First-principles data

We ran DD-r²SCANH on Al2Si2O7 (C2/m) and found that its computed energy gap is 9.4 eV.
We ran HSE on Si2Se (Pmmn) and found that its computed energy gap is 0.2 eV.
When δ-gallium selenide (P63mc) is calculated with r²SCAN+D4, the computed energy gap is 1.5 eV. Experiment gives GaSe (P63mc) a band gap of 3.5 eV (film, 1 layer, 77 K, scanning tunnelling spectroscopy).
We ran HSE on orthorhombic lanthanum lutetium oxide and found that its computed energy gap is 6.3 eV. In the lab, it shows an optical gap of 5.6 eV (perovskite).
We ran r²SCANh on MgZn31O16S16 (C2) and found that its computed energy gap is 2.5 eV.
We ran DD-r²SCANH with spin-orbit coupling on the strontium gallium oxide SrGa4O7 (C2/c) and found that its computed energy gap is 6.1 eV.
We ran HSE on strontium peroxide (I4/mmm) and found that its computed energy gap is 4.7 eV.
We ran HSE on TmCrO4 (I41/amd) (remark: 4f levels left out) and found that its computed energy gap is 1.9 eV.
We ran HSE on scheelite-type potassium perrhenate and found that its computed energy gap is 5.6 eV.
We ran HSE on Cd2TeI3 (P21/c) and found that its computed energy gap is 2.7 eV.
We ran r²SCAN+rVV10 on intermetallic NpRhGa5 (P4/mmm) and found that its computed energy gap is 0.0 eV.
We ran HSE on the silver zinc gallium selenide AgZn2GaSe4 (I-42m) and found that its computed energy gap is 1.8 eV.
We ran HSE on K2B4O7 (P-1) and found that its computed energy gap is 6.6 eV.
When aluminum monotelluride (P63/mmc) is calculated with HSE, the computed energy gap is 1.4 eV.
When Zr3InN (Cmcm) is calculated with HSE, the computed energy gap is 0.0 eV.
We ran GW (G₀W₀@r²SCAN) on the indium gallium telluride InGaTe3 (Cc) (start: r²SCAN) and found that its computed energy gap is 1.6 eV.
When Tl2SeO4 (Pnma) is calculated with HSE, the computed energy gap is 4.5 eV.
We ran HSE on MgMoN2 (P63/mmc) and found that its computed energy gap is 1.2 eV.
We ran HSE on Hg15Cd16WO16Se16 (P1) and found that its computed energy gap is 0.0 eV.
When Pm15SbSe8O48 (P1) is calculated with DD-RSH-CAM (remark: 4f levels left out), the computed energy gap is 5.3 eV.
We ran r²SCAN+U on the barium dysprosium iron oxide BaDyFe4O7 (P1) (remark: 4f levels left out) and found that its computed energy gap is 1.3 eV.
We ran r²SCAN+rVV10 on Mg3TeSe2 (P-3m1) and found that its computed energy gap is 1.1 eV.
We ran r²SCAN+rVV10 on Fe2IrGa (F-43m) and found that its computed energy gap is 0.0 eV.
When the cerium tantalum oxide Ce6TaO12 (R-3) is calculated with HSE, the computed energy gap is 0.0 eV.